DFT results

| compound | symmetry | method | remark | result | experiment |
|---|---|---|---|---|---|
| ZrNbN | No. 129 | SevenNet-0 (machine-learned potential) | - | second-order elastic constant C<sub>44</sub> 28.74 GPa; Poisson's ratio ν<sub>H</sub> in the Hill approximation 0.377; polycrystalline P-wave velocity 5.164 km/s; polycrystalline shear wave velocity 2.296 km/s; Debye temperature from elastic wave velocities 317.5 K | - |
| Sr<sub>2</sub>BiSbO<sub>6</sub> | No. 146 | MACE-MPA-0+D3(BJ) (machine-learned potential) | - | second-order elastic constant C<sub>44</sub> 45.08 GPa; max. Γ phonon freq. (computed cell) 646.8 cm⁻¹; Poisson's ratio ν<sub>H</sub> in the Hill approximation 0.318; polycrystalline P-wave velocity 4.856 km/s; polycrystalline shear wave velocity 2.510 km/s; Debye temperature from elastic wave velocities 334.0 K | - |
| Ta<sub>2</sub>MoPd | No. 123 | EAM (force field) | - | second-order elastic constant C<sub>44</sub> 93.81 GPa; Poisson's ratio ν<sub>H</sub> in the Hill approximation 0.363; polycrystalline P-wave velocity 4.678 km/s; polycrystalline shear wave velocity 2.167 km/s; Debye temperature from elastic wave velocities 281.9 K | - |
| Mn<sub>3</sub>Ge | No. 223 | DFT-PBEsol | - | second-order elastic constant C<sub>44</sub> 75.06 GPa; maximum site-projected spin moment 0.738 μB; Poisson's ratio ν<sub>H</sub> in the Hill approximation 0.344; polycrystalline P-wave velocity 6.336 km/s; polycrystalline shear wave velocity 3.089 km/s; Debye temperature from elastic wave velocities 462.4 K | Mn3Ge (D0_19, P63/mmc): ordered moment 2.4 μB (for Mn, 77 K, composition Mn3.4Ge) |
| FeMn2CoNi8 | P-31m | MEAM (force field) | - | second-order elastic constant C<sub>44</sub> 68.42 GPa; max. Γ phonon freq. (computed cell) 285.2 cm⁻¹; Poisson's ratio ν<sub>H</sub> in the Hill approximation 0.308; polycrystalline P-wave velocity 5.765 km/s; polycrystalline shear wave velocity 3.034 km/s; Debye temperature from elastic wave velocities 450.4 K | - |
| FeCo<sub>2</sub>Pt | No. 99 | PET-OMat-S (machine-learned potential) | - | second-order elastic constant C<sub>44</sub> 100.5 GPa; Poisson's ratio ν<sub>H</sub> in the Hill approximation 0.321; polycrystalline P-wave velocity 4.773 km/s; polycrystalline shear wave velocity 2.450 km/s; Debye temperature from elastic wave velocities 352.5 K | - |
| Zr<sub>6</sub>PdSe<sub>2</sub> | No. 189 | PET-MAD-S 1.6 (machine-learned potential) | - | second-order elastic constant C<sub>44</sub> 62.91 GPa; Poisson's ratio ν<sub>H</sub> in the Hill approximation 0.305; polycrystalline P-wave velocity 5.235 km/s; polycrystalline shear wave velocity 2.770 km/s; Debye temperature from elastic wave velocities 339.1 K | - |
| Rh5Ni4 | I4/mmm | PET-OMat-S (machine-learned potential) | - | second-order elastic constant C<sub>44</sub> 141.0 GPa; Poisson's ratio ν<sub>H</sub> in the Hill approximation 0.295; polycrystalline P-wave velocity 5.625 km/s; polycrystalline shear wave velocity 3.034 km/s; Debye temperature from elastic wave velocities 431.8 K | - |
| BiTeS<sub>2</sub>O | No. 129 | MACE-MPA-0 (machine-learned potential) | - | second-order elastic constant C<sub>44</sub> 10.91 GPa; Poisson's ratio ν<sub>H</sub> in the Hill approximation 0.343; polycrystalline P-wave velocity 3.465 km/s; polycrystalline shear wave velocity 1.695 km/s; Debye temperature from elastic wave velocities 202.7 K | - |
| AgZn<sub>2</sub>AlS<sub>4</sub> | No. 121 | PET-OMat-S (machine-learned potential) | - | second-order elastic constant C<sub>44</sub> 35.71 GPa; Poisson's ratio ν<sub>H</sub> in the Hill approximation 0.324; polycrystalline P-wave velocity 5.125 km/s; polycrystalline shear wave velocity 2.618 km/s; Debye temperature from elastic wave velocities 317.0 K | - |
| Hf<sub>2</sub>TaSi<sub>2</sub> | No. 127 | PET-OMat-S (machine-learned potential) | - | second-order elastic constant C<sub>44</sub> 122.8 GPa; Poisson's ratio ν<sub>H</sub> in the Hill approximation 0.238; polycrystalline P-wave velocity 5.184 km/s; polycrystalline shear wave velocity 3.040 km/s; Debye temperature from elastic wave velocities 388.1 K | - |
| LaAg<sub>2</sub>Al<sub>2</sub> | No. 139 | MACE-MPA-0 (machine-learned potential) | - | second-order elastic constant C<sub>44</sub> 30.11 GPa; Poisson's ratio ν<sub>H</sub> in the Hill approximation 0.335; polycrystalline P-wave velocity 4.103 km/s; polycrystalline shear wave velocity 2.042 km/s; Debye temperature from elastic wave velocities 243.9 K | - |
| BP | No. 136 | DFT-PBEsol | - | second-order elastic constant C<sub>44</sub> 135.4 GPa; Poisson's ratio ν<sub>H</sub> in the Hill approximation 0.187; theoretical Vickers hardness (H<sub>v</sub>, empirical model) 18.53 GPa; polycrystalline P-wave velocity 10.59 km/s; polycrystalline shear wave velocity 6.570 km/s; Debye temperature from elastic wave velocities 936.7 K | BP (F-43m): Poisson's ratio 0.19, Debye temperature 950 K (calorimetric, T→0 limit from published cryogenic heat capacities); BP (sphalerite, F-43m): microindentation hardness 37 GPa (low-temperature form) |
| MgIn<sub>8</sub> | No. 139 | PET-OMAD-S (machine-learned potential) | doubtful: it relaxed to a cell whose proportions differ from the given one's by over 8% | second-order elastic constant C<sub>44</sub> 11.74 GPa; Poisson's ratio ν<sub>H</sub> in the Hill approximation 0.428; polycrystalline P-wave velocity 2.672 km/s; polycrystalline shear wave velocity 0.948 km/s; Debye temperature from elastic wave velocities 109.8 K | - |
| ordered In<sub>0.2</sub>Ga<sub>0.8</sub>P<sub>0.4</sub>Sb<sub>0.6</sub> | No. 160 | MACE-MPA-0 (machine-learned potential) | - | second-order elastic constant C<sub>44</sub> 23.77 GPa; Poisson's ratio ν<sub>H</sub> in the Hill approximation 0.292; theoretical Vickers hardness (H<sub>v</sub>, empirical model) 3.984 GPa; polycrystalline P-wave velocity 4.238 km/s; polycrystalline shear wave velocity 2.298 km/s; Debye temperature from elastic wave velocities 253.6 K | - |
| Sr<sub>2</sub>RuGa<sub>3</sub> | No. 194 | PET-OMAD-S (machine-learned potential) | - | second-order elastic constant C<sub>44</sub> 42.79 GPa; Poisson's ratio ν<sub>H</sub> in the Hill approximation 0.257; polycrystalline P-wave velocity 3.781 km/s; polycrystalline shear wave velocity 2.163 km/s; Debye temperature from elastic wave velocities 259.6 K | - |